Simulation summary

- ordered W0.5Mo0.5N (P63/mmc, hexagonal): r²SCAN length of lattice vector a 2.852 Å, lattice parameter c 11.50 Å, theoretical density 12.62 g/cm^3, avg. NN distance r_NN 2.160 Å, distance from tungsten to the closest atom in its first coordination shell 2.134 Å, longest W–X distance (X = first-shell neighbor) 2.134 Å
- Sr2NiVO6 (P4/mmm): GGA-PBEsol theoretical density 5.786 g/cm^3, avg. NN distance r_NN 2.020 Å, length of lattice vector a 3.838 Å, lattice parameter c 7.421 Å, avg. NN distance at the Ni site (6 neighbors) 1.909 Å
- L10 FePd (P4/mmm): GGA-PBE magnetization M 1.6 μ_B/atom [expt.: Fe0.5Pd0.5 (alloy, Fm-3m): saturation moment per atom = 1.604 μB]
- HgPbO3 (Cmcm, orthorhombic): SevenNet-0 (machine-learned potential) atomic volume 15 Å³ per atom
- MnFeGe (P63/mmc, hexagonal): GGA-PBE magnetization M 0.9 μ_B/atom
- Cu2NF (P-4m2, tetragonal): SevenNet-l3i5 (machine-learned potential) enthalpy of formation -0.1 eV/atom
- CuAu-I-type GaSb0.5As0.5: revTPSS lowest optical-branch frequency at the BZ center (negative for an imaginary mode) 58.69 cm-1
- CrNbCSi (R3m, rhombohedral), -1.6% biaxial strain in the (0001) plane: GGA-PBEsol density of states within about 0.2 eV of the Fermi energy 0.929 states/eV per atom, Fermi-surface average of v_F 2.663 10⁵ m/s, spin polarisation in the vicinity of the Fermi level -7.63 %, maximum site-projected spin moment 0.180 μB, E_strained − E_unstrained 5.943 meV/atom, half-trace of the in-plane stress tensor (compression negative) -4.878 GPa